With r²SCAN, we obtain for AlCu (R-3m, rhombohedral) a volume of 13.3 Å³ per atom. In experiments on AlCu (C2/m), the volume is 14.03 Å³/atom (diffraction).
With PBE+D3(BJ), we obtain for 1T-Se2Ti (P-3m1, trigonal) a volume of 20.5 Å³ per atom. Measurements on Se2Ti (P-3m1) find a volume of 21.80 Å³/atom (diffraction).
Calculations on AlInN6Sc4 (C2/m, monoclinic) with GGA-PBEsol yield a volume of 11.0 Å³ per atom.
With EAM (force field), we obtain for AgCo2Ni (P3m1, trigonal) (+0.5% strain applied along the [0001] axis) a volume of 12.8 Å³ per atom.